formula & space group & system & theory & remark & IP [eV] & expt. \\
\hline
MgZn2Te3 & P3m1 & (11-20) surface, 8.9 Å film & vdW-DF-cx & - & 5.4 & - \\
tantalum pentoxide (Ta$_{2}$O$_{5}$) & Cmmm & (010) surface plane, film 19.3 angstroms in thickness & HSE06@PBE & - & 6.8 & - \\
hexagonal H$_{2}$CdO$_{2}$ & - & 2D sheet, layer count 2 & r2SCAN+D3(BJ) & - & 4.6 & - \\
(010) ordered Cd$_{0.5}$Zn$_{0.5}$Se surface & Pmc2$_{1}$ & film 14.4 angstroms in thickness & PBEsol+U & - & 5.7 & - \\
YAgTe2 & P-421m & (100) surface, 13.8 Å film & HSE06 & - & 5.8 & - \\
YAlN2 & R3m & (11-20) surface, 5.1 Å film & GGA-PBEsol & - & 3.6 & - \\
(010) Ga$_{2}$AlP$_{2}$As surface & Cm & film 3.9 angstroms in thickness & PBE0@PBE & - & 6.4 & - \\
Al2InGaSe4 & - & neutral Al vacancy (next to 1 In and 3 Se) in a sheet, 32-atom cell & GGA-PBE & - & 5.7 & - \\
AlGa5Se5S & - & sheet & GGA-PBEsol & doubtful & 5.9 & - \\
MgO & - & (001) film, about 8 Å thick & GGA-PBE & - & 5.2 & - \\
GeSi3 & R3m & (11-20) surface, 3.9 Å film, hydrogen-capped & HSE06@PBE & - & 5.4 & - \\
zinc-blende InP & F-43m & (110) surface, 4.2 Å film & HSE06@PBE & - & 5.8 & ionisation energy = 5.85 eV ((110) face, photoemission) \\
In2SeS & P-3m1 & sheet, 1 layer & PBE+D3(BJ) & doubtful & 6.1 & - \\
CsAuO & Cmcm & (100) surface, 5.8 Å film & r²SCAN & - & 2.7 & - \\
InGaSeTe & - & v$_{Se}^{0}$ in a sheet, simulation box of 36 atoms & r2SCAN+rVV10 & doubtful & 5.2 & - \\
(10-10) ordered Mg$_{0.5}$Zn$_{0.5}$O surface & R-3m & film 5.3 angstroms in thickness & PBE+D3(BJ) & - & 4.8 & - \\
YSc5N6 & Cmmm & (010) surface, 6.8 Å film & r²SCAN & - & 3.9 & - \\
calcium zinc antimonide CaZn$_{2}$Sb$_{2}$ & P-3m1 & (11-20) surface plane, film 8.8 angstroms in thickness & GGA-PBEsol & - & 4.0 & - \\
(010) In$_{2}$Al$_{2}$PAs$_{3}$ surface & Cm & film 8.2 angstroms in thickness & GGA-PBEsol & - & 5.2 & - \\
WSSe & R3m & sheet, 1 layer & PBE+D3(BJ) & doubtful & 5.8 & - \\
(110) cubic gallium phosphide surface & - & film 5.8 angstroms in thickness & HSE06@PBE & - & 5.8 & ionisation energy = 6.01 eV ((110) face) \\
MgCd2ZnTe4 & Cm & (010) surface, 9.2 Å film & GGA-PBE & - & 5.4 & - \\
(110) cubic CsO$_{4}$Cl surface & - & film 8.6 angstroms in thickness & PBE+D3(BJ) & doubtful: the cell's symmetry or starting geometry may have kept it from a lower structure & 6.5 & - \\
(110) cubic indium nitride surface & - & film 3.6 angstroms in thickness & GGA-PBE & - & 5.5 & - \\